Computed values

With PBEsol, we obtain for a neutral Cl interstitial in LiCl in Immm (under +1.5% of biaxial strain in the (110) plane, 54-atom cell) a maximum host-atom displacement Δr_max of 0.764 angstrom.
Calculations on the (110) surface of Co (cobalt) in Fm3̄m, no. 225 (12.4 Å thick film) with PBE yield a mean distance to the closest neighbouring atom of 2.427 angstrom, a slab thickness between the outermost nuclei of 10.98 angstrom and a shortest interatomic contact of 2.372 angstrom.
With PBEsol, we obtain for wurtzite zinc oxide (101̄0) (14.2 Å thick film) a specific surface energy of 1.26 J/m^2.
With PBE, we obtain for AlIn₂Sc₃N₆ (100) in C2/m, no. 12 (13.5 Å thick film) a computed minimum vertical band gap of 1.760 eV.
With HSE06@PBE, we obtain for a neutral oxygen interstitial in WO₃ (tungsten trioxide) in P4̄2₁m, no. 113 (calculated in a cell of 32 atoms) a computed energy gap between occupied and unoccupied states of 2.397 eV, a total magnetization of the cell of 2 μ_B and a highest spin moment of any atom of 1.047 μ_B.
With rVV10, we obtain for a sheet of orthorhombic GeS in Pnma (3 layers) an electron affinity (EA) of 3.61 eV. Experiment gives GeS (Pnma) an electron affinity of 4.11 eV (photoemission ionisation energy minus band gap).
Calculations on a (001) film of CuAsS (about 11 Å thick, with Bi for the outermost As) with r2SCAN yield a vacuum work function of 4.33 eV.
Calculations on thortveitite-type magnesium pyroarsenate (110) in C2/m, no. 12 (15.3 Å thick film) with PBEsol yield an electron affinity (EA) of 4.39 eV.
With r²SCAN+rVV10, we obtain for MnP-type nickel monosilicide (110) (7.0 Å thick film) a DOS within ~0.2 eV of E_F of 0.342 states/eV per atom.
Calculations on cadmium substituting for zinc in PbZn in Pm3̄m, no. 221 (1 of 16 replaced) with LAK yield a DOS within ~0.4 eV of E_F of 0.435 states/eV per atom.
With PBEsol, we obtain for HfTiO₄ (hafnium titanate) in P2₁/m, no. 11 a mean interatomic distance between hafnium and its 7 nearest neighbouring atoms of 2.123 angstrom.
Calculations on CaN₂ (calcium diazenide) in I4/mmm, no. 139 with r2SCAN yield an a-axis lattice constant of 3.576 angstrom and a lattice parameter c of 5.971 angstrom. As measured, it has a = 3.575, c = 5.984 Å (298 K, powder X-ray diffraction).